We ran DFT-PBEsol on orthorhombic U2CoPtSn [Pmc21] (remark: doubtful: the cell and its end members may not have kept one structure) and found that its mixing energy relative to U2Co2Sn and U2Pt2Sn in the P4/mbm structure is 13.70 meV/atom. Experimentally, BaAg2Ge2 (I4/mmm) has a volume of 22.42 Å³/atom (diffraction). We ran DFT-r2SCAN on tetragonal BaAg2Ge2 [I4/mmm] and found that its mean atomic volume is 23 Å3/atom. We ran r2SCAN+D3(BJ) on monoclinic Sb2Se2S [C2/m] and found that its B_0 is 37 GPa. We ran DFT-r2SCAN on a neutral Y vacancy (next to 1 Ga and 7 Zn) in Y4Zn3Ga [R-3m] (32-atom cell) and found that its mean outward relaxation of the nearest neighbours around the defect is 0.010 Å and its maximum host-atom displacement is 0.168 Å. When the (100) surface of HfZrCoSi2 [I-4m2] (3.8 Å film) is calculated with MS0, the magnetic moment is 0.2 μB/atom. When a substitutional lithium impurity at the tantalum site in rhombohedral TaS2 [R-3m] (1-in-8 replacement) is calculated with DFT (LDA) (remark: doubtful), the electronic DOS in a window of about ±0.4 eV centered on the Fermi energy is 0.356 states/eV per atom. We ran DFT-r2SCAN on tetragonal Rh3In [I4/mmm] and found that its lattice parameter a is 3.955 Å, its cell parameter along the c axis is 7.703 Å, its crystallographic density D_x is 11.67 g/cm³, its average nearest-neighbor distance ⟨d_NN⟩ is 2.760 Å and its minimum nearest-neighbour distance is 2.760 Å. We ran DFT-r2SCAN on the rhombohedral Ir (10-11) surface [R-3m] (11.7 Å thick film) and found that its average nearest-neighbor distance ⟨d_NN⟩ is 2.670 Å, its slab thickness between the outermost nuclei is 10.10 Å and its minimum nearest-neighbour distance is 2.626 Å. When a (010) film of TiSiO4 (approximately 9 Å thick, indexed in the ordered unit cell, with S on the outermost O sites) is calculated with DFT-HSE06, the electron affinity is 5.6 eV. When triclinic PtCl2Br2 [P-1] is calculated with rVV10, the theoretical largest eigenvalue gap in the neighborhood of the Fermi level is 0.391 eV and the theoretical electronic gap between occupied and empty levels is 0.391 eV. We ran AM05 on a substitutional lead impurity at the mercury site in stannite Cu2HgSiTe4 (1-in-4 replacement) and found that its theoretical electronic gap between occupied and empty levels is 0.000 eV. We ran r2SCAN+D3(BJ)-ATM on a substitutional titanium impurity at the yttrium site (9-fold site) in monoclinic Y2I3 [C2/m] (1-in-12 replacement) and found that its total spin moment m_s of the cell is 1 μ_B and its maximum spin magnetic moment on a single atom is 1.726 μ_B. We ran DFT-PBEsol on Rh substituting for Cu in ilmenite-type CuVO3 [R-3] (1 in 8) and found that its energy of substitution is 1.3 eV. When a (110) film of LaYRuCu (thickness t ≈ 7 Å) is calculated with rev-vdW-DF2, the electronic DOS in a window of about ±0.2 eV centered on the Fermi energy is 0.735 states/eV per atom. When a neutral selenium vacancy in rhombohedral ordered Cd0.25Hg0.75Se0.75Te0.25 [R3m] (32-atom cell, chemical potentials of the pure elements) is calculated with r2SCAN+D3(BJ), the formation enthalpy is 1.6 eV. We ran PBEsol+DMFT on the (10-10) surface of NiCu [P63/mmc] (6.4 Å film) and found that its long-time d-shell moment in the paramagnet (maximum over sites) is 0.570 μ_B, its instantaneous d-shell moment (maximum over sites) is 1.016 μ_B and its mass enhancement factor is 2.659. We ran DFT-PBEsol on a substitutional antimony impurity at the titanium site (site 2 of 2) in orthorhombic BaTiO3 [C2221] (1-in-6 replacement) and found that its energy of substitution is 6.0 eV. When trigonal Ti12Al6CN5 [P-31m] is calculated with rMS-RPBEl, the formation energy from the elements is -1.1 eV per atom. When a substitutional bromine impurity at the selenium site (site 2 of 3) in triclinic ordered ReS0.5Se1.5 [P-1] (1-in-18 replacement) is calculated with PET-OMat-S+D3(BJ) (machine-learned potential), the energy of substitution is 0.2 eV. We ran DFT-HSE06 on a substitutional arsenic impurity at the nitrogen site in monoclinic Ba3NF3 [P21/m] (1-in-4 replacement) and found that its theoretical largest eigenvalue gap in the neighborhood of the Fermi level is 2.232 eV and its theoretical electronic gap between occupied and empty levels is 2.232 eV. When the monoclinic ordered Hg0.25Zn0.75Te (0 1 0) surface [Cm] (10.9 Å thick film) is calculated with PBEsol+D3(BJ), the E_vac − E_VBM is 5.1 eV. When a substitutional hafnium impurity at the yttrium site in rhombohedral YRhH6 [R-3m] (1-in-8 replacement) is calculated with PET-OMat-S (machine-learned potential), the energy of substitution is 2.3 eV. When the trigonal Fe5Ge (11-20) surface [P-3m1] (8.0 Å thick film) is calculated with vdW-DF-cx, the E_vac − E_F is 4.7 eV. When monoclinic La2PtGa [P21/m] is calculated with DFT-r2SCAN, the mean atomic volume is 27 Å3/atom. When the orthorhombic NaSr3Sb2H (1 0 0) surface [Immm] (11.8 Å thick film) is calculated with PET-MAD-S 1.6 (machine-learned potential), the surface energy is 1.0 J/m². We ran r2SCAN+SOC on a neutral chlorine vacancy (site 2 of 3) in orthorhombic ordered RuCl2.5I0.5 [Amm2] (32-atom supercell) and found that its electronic DOS in a window of about ±0.4 eV centered on the Fermi energy is 0.660 states/eV per atom. We ran rVV10 on a sheet of monoclinic ordered MoSSe0.5Te0.5 [Pm] (4 monolayers) (remark: doubtful) and found that its E_vac − E_F is 4.0 eV. We ran DFT-PBEsol on orthorhombic Rb2PdSSe [Cmc21] and found that its formation energy from the elements is -0.9 eV per atom. We ran BEEF-vdW on substitutional tellurium in diamond cubic Sn (1-in-32 replacement) and found that its energy of substitution is 0.6 eV. When monoclinic Al2In4N4SbP [Cm] is calculated with DFT-PBEsol, the mean atomic volume is 18 Å3/atom. When rhombohedral Nb2Cr3Mo [R-3m] is calculated with DFT-HSE06, the formation energy from the elements is 0.6 eV per atom. We ran DFT-HSE06 on a neutral palladium vacancy (next to 8 Pd, 2 Ta and 2 Te) in tetragonal TaPd6Te [P4/mmm] (32-atom supercell) and found that its electronic DOS in a window of about ±0.4 eV centered on the Fermi energy is 0.362 states/eV per atom.